{"formula": "PdAu₃", "sg": "#139", "xc": "r²SCAN", "volume [Å³ per atom]": 16.9}
{"formula": "SrNiC2O6", "sg": "R-3m", "xc": "PBE+U", "volume [Å³ per atom]": 11.8}
{"formula": "CoPdGe₂", "sg": "#31", "case": "+1.5% axial strain in the [100] direction", "xc": "PW91", "volume [Å³ per atom]": 15.1}
{"formula": "hcp Ta", "sg": "P63/mmc", "xc": "PET-OMAD-S (machine-learned potential)", "volume [Å³ per atom]": 18.1, "measured": "Ta (P-421m): volume 18.44 Å³/atom (295 K, diffraction)"}
{"formula": "Sc₃Zr₂Co", "sg": "#194", "xc": "GGA-PBE", "volume [Å³ per atom]": 20.9}
{"formula": "In4SiGe3O14", "sg": "R-3m", "case": "-2% uniaxial strain along [1-100]", "xc": "GGA-PBE", "volume [Å³ per atom]": 10.6}
{"formula": "GeSiC₂", "sg": "#187", "xc": "r²SCAN+rVV10", "volume [Å³ per atom]": 15.0}
{"formula": "MnCoPd₂", "sg": "#47", "xc": "MACE-MPA-0 (machine-learned potential)", "volume [Å³ per atom]": 14.3}
{"formula": "NiAs-type PtSb", "xc": "r²SCAN", "volume [Å³ per atom]": 20.9, "measured": "volume 20.20 Å³/atom (diffraction)"}
{"formula": "MgHf₂O₅", "sg": "#63", "xc": "SevenNet-l3i5 (machine-learned potential)", "volume [Å³ per atom]": 13.5}
{"formula": "B₃N₂P", "sg": "#44", "xc": "DFT-LDA", "volume [Å³ per atom]": 7.5}
{"formula": "B2 TiZn", "case": "CsCl-type before relaxation", "xc": "PW91", "volume [Å³ per atom]": 15.5}
{"formula": "ZrTiIr₄", "sg": "#216", "xc": "GGA-PBE", "volume [Å³ per atom]": 16.5}
{"formula": "WCrN₂", "sg": "#156", "xc": "GGA-PBE", "remark": "doubtful", "volume [Å³ per atom]": 9.3}
{"formula": "CaAlGe", "sg": "#187", "xc": "GGA-PBEsol", "volume [Å³ per atom]": 22.2}
{"formula": "CdBi₂", "sg": "#98", "xc": "PET-OMAD-S (machine-learned potential)", "volume [Å³ per atom]": 33.4}